Computed values

We ran r2SCAN+rVV10 on C4H12O3P2 in C2/c and found that its energy above the convex hull is 0.0 meV atom⁻¹, its cohesive energy is 4.18 eV per atom and its density ρ is 1.49 g cm⁻³.
When the 121Sb nuclear gamma resonance (NGR) spectrum of ScZnSb2 in Cm is calculated with r²SCAN, the site-averaged isomer shift δIS (rel. to InSb) is -0.73 mm/s.
We ran r2SCAN+rVV10 on LaYAsSe in R3m and found that its lanthanum 5d density of states at the Fermi energy per eV per lanthanum atom is 0.61, its lanthanum 4f density of states at the Fermi energy per eV per lanthanum atom is 0.12, its yttrium 4d density of states at the Fermi energy per eV per yttrium atom is 0.52, its arsenic 4s density of states at the Fermi energy per eV per arsenic atom is 0.002, its arsenic 4p density of states at the Fermi energy per eV per arsenic atom is 0.070 and its selenium 4p density of states at the Fermi energy per eV per selenium atom is 0.066.
When Ca2LaIrO6 in P21/c is calculated with r²SCAN, the ⟨q_Bader⟩(Ca) is 1.59 e, the ⟨q_Bader⟩(La) is 2.09 e, the ⟨q_Bader⟩(Ir) is 2.06 e and the ⟨q_Bader⟩(O) is -1.22 e.
We ran r²SCAN on HoRuB4 in Pbam and found that its mean Bader atomic volume of holmium is 13.0 Å3, its mean Bader atomic volume of ruthenium is 13.8 Å3 and its mean Bader atomic volume of boron is 8.3 Å3.
We ran r²SCAN on Sr8In2Al in Immm and found that its density ρ is 3.63 g cm⁻³.
When CsTl2AsO4 in Imm2 is calculated with r²SCAN, the minimum As–O interatomic distance is 1.70 Å, the minimum Tl–O interatomic distance is 2.50 Å and the minimum Cs–O interatomic distance is 2.98 Å.
We ran r²SCAN on B2 TiRu (remark: metallic, and in good metals electrons carry most of the heat) and found that its electronic thermal conductivity from the Wiedemann–Franz law at room temperature is 140 W m-1 K-1, its B/G ratio is 1.95, its longitudinal sound velocity is 6.73 km/s, its shear-wave speed cs is 3.72 km/s, its mean sound velocity vm is 4.14 km/s, its ΘD is 507 K and its minimum lattice thermal conductivity is 1.3 W m-1 K-1.
We ran r²SCAN on V3W3Si2 in R32 and found that its ε2^inter(0.5 eV) is 52, its ε2^inter(0.75 eV) is 53, its ε2^inter(1 eV) is 46, its ε2^inter(1.25 eV) is 41, its ε2^inter(1.5 eV) is 38 and its ε2^inter(2 eV) is 34.
We ran r2SCAN+rVV10 on C4H14F5InN2 in Ibam and found that its modulus of rigidity is 13.2 GPa, its E is 35.0 GPa, its Poisson's ratio σ is 0.32, its density ρ is 2.31 g cm⁻³, its hydrostatic bulk modulus is 28.8 GPa and its universal anisotropy is 1.7.
We ran r²SCAN on Ca2Cu3AgP4 in P-4m2 and found that its main component Vzz of the EFG tensor at Ca is 0.94 ×10²¹ V/m², its η of the EFG at Ca is 0.06, its magnitude of the Ca quadrupole coupling constant is 0.925 MHz, its position of the highest-frequency peak in the calcium NQR spectrum is 0.198 MHz, its main component Vzz of the EFG tensor at Ag is -0.55 ×10²¹ V/m² and its η of the EFG at Ag is 0.00.
We ran r2SCAN+U on KPu2Br8 in P-1 and found that its formation enthalpy is -1.8 eV per atom.
We ran r²SCAN on BaAu3Sn in I4mm and found that its n(Ba 5p) per atom summed over filled states is 6.0, its barycentre of the filled part of the Ba 5p band referenced to the Fermi energy is -13.79 eV, its n(Au 5d) per atom summed over filled states is 9.8, its barycentre of the filled part of the Au 5d band referenced to the Fermi energy is -4.42 eV, its n(Sn 5s) per atom summed over filled states is 1.6 and its barycentre of the filled part of the Sn 5s band referenced to the Fermi energy is -7.56 eV.
We ran r²SCAN on antifluorite Mg2Pb and found that its ⟨q_Bader⟩(Mg) is 1.50 e and its ⟨q_Bader⟩(Pb) is -3.00 e.
We ran r²SCAN on FeNiSi2 in Cm and found that its bulk resistivity times mean free path along the axis where the product is largest is 85.4 ×10⁻¹⁶ Ω m².
We ran r²SCAN on SbPO2F6 in P-1 and found that its r²SCAN bandgap excluding SOC is 5.63 eV.
When Ta4GeSiC2 in P-6m2 is calculated with r²SCAN, the minimum Ta–C interatomic distance is 2.20 Å, the minimum Ta–Si interatomic distance is 2.64 Å and the minimum Ta–Ge interatomic distance is 2.69 Å.
We ran r²SCAN on Y2Rh12Ge7 in P-6 and found that its formation enthalpy is -0.8 eV per atom.
When C10H8N2S2 (C2221) is measured, the volume is 11.14 Å³/atom (120 K, diffraction). We ran r2SCAN+rVV10 on C10H8N2S2 in C2221 and found that its V/N is 11 Å³/atom.
When CeNbN3 in P21/m is calculated with r²SCAN, the electron effective mass is 9.40 m_0.
We ran r²SCAN on La2Ni5Ga4 in Fmmm and found that its formation enthalpy is -0.5 eV per atom.
We ran r²SCAN on LiRhGeO4 in Imma and found that its V/N is 10 Å³/atom.
When Y2Zn2Sn in Cmmm is calculated with r²SCAN, the bulk resistivity times mean free path along the axis where the product is largest is 24.6 ×10⁻¹⁶ Ω m².
We ran r2SCAN+U+rVV10 on HgNi5Br12 in C2/m and found that its minimum Ni–Br interatomic distance is 2.56 Å and its minimum Hg–Br interatomic distance is 2.77 Å.